Computed values

formula & symmetry & case & functional & remark & result & experiment \\
\hline
Al$_6$GaSb$_7$ & No. 119 & under biaxial strain of +0.5% in the (001) plane & DFT-PBEsol & - & harmonic average of the effective mass of holes over crystal directions 0.150 m_0; strain energy E$_s$ 0.359 meV atom⁻¹; mean in-plane stress σ$_∥$ (positive = tensile) 0.397 GPa & - \\
GaScN$_2$ & No. 166 & - & GW (G₀W₀@PBE) & - & theoretical band gap E$_g$ 2.59 eV & - \\
Ni$_3$CoSi$_4$ & No. 146 & under biaxial strain of +2% in the (0001) plane & MACE-MPA-0 (machine-learned potential) & - & volume per atom 11.3 Å^3/atom & - \\
PbHgSe2 & P3m1 & - & GLLB-SC & - & electron effective mass m* 0.17 m_0 & - \\
CdSc2O4 & Fd-3m & - & DFT-PBE & - & G$_{VRH}$ 56.61 GPa; modulus of elasticity (Hill average) 149.6 GPa; single-crystal elastic constant C11 189.7 GPa; single-crystal elastic constant C12 115.0 GPa; single-crystal elastic constant C44 74.84 GPa & - \\
HfTiVN3 & I4mm & - & AM05 & - & density of states within about 0.2 eV of the Fermi energy 0.516 states/eV per atom & - \\
wurtzite CdSe & No. 186 & +1.6% biaxial (11$\bar{2}$0) strain at constant perpendicular cell length & DFT-PBEsol & - & theoretical smallest direct gap 0.421 eV & unstrained CdSe (wurtzite, P63mc): band gap = 1.75 eV (298 K) \\
HfSSe & No. 156 & +3% biaxial (0001) strain at constant perpendicular cell length & r2SCAN+D3(BJ) & - & harmonic average of the effective mass of holes over crystal directions 0.311 m_0; strain energy E$_s$ 20.58 meV atom⁻¹; mean in-plane stress σ$_∥$ (positive = tensile) 4.486 GPa & - \\
Na2PO8Br & P3 & - & SevenNet-0 (machine-learned potential) & - & volume per atom 26.4 Å^3/atom & - \\
BN & No. 42 & - & DFT-PBEsol & doubtful: it includes the strain energy of another functional's geometry & E$_f$ -1.32 eV atom⁻¹ & BN (phase not stated): formation enthalpy = -60.7 kcal/mol (powder, 298 K, combustion calorimetry) \\
Fe$_3$Ge & No. 221 & - & PBE+rVV10L & - & density of states within about 0.2 eV of the Fermi energy 0.709 states/eV per atom; average Fermi velocity 2.500 10⁵ m/s; degree of spin polarisation around E$_F$ -62.77 %; largest local spin magnetic moment μ$_{spin}$ 2.133 μB & ordered moment = 2.2 μB (for Fe, magnetization and Mossbauer spectroscopy) \\
MoW & No. 67 & pressure: 6 GPa & vdW-DF-cx & - & density of states within about 0.2 eV of the Fermi energy 0.552 states/eV per atom; average Fermi velocity 7.490 10⁵ m/s & - \\